Calculated properties

HSE06 gives Cd6SeS5 (P-62m) a theoretical minimum vertical band gap of 1.479 eV.
HSE06+D3 gives rhombohedral H6O2ICl (R3m) (biaxially strained by -1% in the (0001) plane) a theoretical minimum vertical band gap of 5.629 eV, an energy relative to the unstrained structure of 0.277 meV atom⁻¹ and an average in-plane stress (tensile positive) of -0.290 GPa.
r2SCAN+D3(BJ) predicts that trigonal ZrPt2S3Se3 (P3m1) has a theoretical minimum vertical band gap of 1.029 eV.
HISS predicts that rhombohedral YTlS2 (R-3m) (in the unit cell of YTlSe2) has a theoretical minimum vertical band gap of 3.512 eV.
mBEEF gives orthorhombic Rb2Li2TeSe (Imma) ([001] axis strained uniaxially by +2%) a theoretical minimum vertical band gap of 3.033 eV.
TASK gives MgCdTe2 (P-4m2) a theoretical minimum vertical band gap of 2.918 eV.
HSE06 predicts that rhombohedral MgLu2TiO6 (R-3) has a theoretical minimum vertical band gap of 5.137 eV.
SCAN0 predicts that hexagonal CuCNS (P63mc) ((10-10)-plane biaxial strain: +1%, cell clamped out of plane) has a theoretical minimum vertical band gap of 4.488 eV. Experiment gives CuCNS (rhombohedral beta-CuCNS, R3m) a smallest direct gap of 3.84 eV (film, UV-vis absorption).
HSE06 predicts that SnZrCl6 (R-3) (on the lattice of SnZrBr6) has a theoretical minimum vertical band gap of 3.577 eV.
optPBE-vdW gives trigonal MgZn2S3 (P3m1) (biaxially strained by +0.5% in the (0001) plane) a theoretical minimum vertical band gap of 2.194 eV.
PBEsol0 gives triclinic Ti2Sn2Te3SSe4 (P1) (+2.4% shear, axes [010] and [001]) a theoretical minimum vertical band gap of 1.750 eV.
HSE06 predicts that tetragonal ordered Sn0.5Si0.5O2 (I-4) ([100] axis strained uniaxially by -2.4%) has a theoretical minimum vertical band gap of 5.447 eV, an energy relative to the unstrained structure of 1.723 meV atom⁻¹ and a uniaxial normal stress (compression negative) of -0.908 GPa.
B3PW91 gives cubic Cs3NaSe (Pm-3m) a theoretical minimum vertical band gap of 1.391 eV.
PBEsol gives trigonal CdZn2Te3 (P31m) a theoretical minimum vertical band gap of 0.913 eV.
r2SCAN predicts that triclinic Na2InSbIBr5 (P1) has a theoretical minimum vertical band gap of 1.995 eV.
MS2 gives orthorhombic SrLaAuSTe2 (Cmcm) a theoretical minimum vertical band gap of 0.946 eV.
DD-r2SCANH gives LiZrRhPb (F-43m) a theoretical minimum vertical band gap of 2.161 eV.
HISS gives Ga3P2As (C222) a theoretical minimum vertical band gap of 2.393 eV.
PBE0 predicts that trigonal Ga4Al2As5Sb (P3m1) has a theoretical minimum vertical band gap of 1.433 eV.
HISS+SOC predicts that Cs4ZnP2 (R-3m) (-0.8% biaxial strain in the (0001) plane) has a theoretical minimum vertical band gap of 2.044 eV.
HISS gives In2GaAsPSb (Cm) a theoretical minimum vertical band gap of 0.884 eV and a hole effective mass (harmonic mean over directions) of 0.137 mₑ.
DD-RSH-CAM gives Bi2Sb2S3Se3 (R3m) a theoretical minimum vertical band gap of 0.781 eV.
DD-r2SCANH gives tetragonal CsRbMg2As2 (P4mm) a theoretical minimum vertical band gap of 2.277 eV.
RS-DDH gives monoclinic yttrium scandate (P21/m) a theoretical minimum vertical band gap of 6.415 eV.